Calculated properties

Within r2SCAN+D4, FeSi-type ReSi is found to have a volume of 13.5 Å³/atom. As measured, it has a volume of 13.61 Å³/atom (diffraction).
Within HSE06+D3, Cu2ZnGeSe4 (space group I-4) is found to have a calculated least direct gap of 1.31 eV. Experiment gives it a band gap of 1.38 eV (powder, diffuse reflectance).